DFT results

* Ta2NbN3 [P-3m1]: PET-OMat-S (machine-learned potential) volume 11.0 Å³/atom
* GdAlO3 [R-3c]: DFT-PBE volume 10.6 Å³/atom; vs experiment: GdAlO3 (Pnma): volume = 10.38 Å³/atom (295 K, diffraction)
* NbHfN2 [P-6m2], at 5 GPa: PET-MAD-S 1.6 (machine-learned potential) volume 10.8 Å³/atom
* NiPt2CoSi2 [R3m], at 6 GPa: DFT-PBEsol volume 13.7 Å³/atom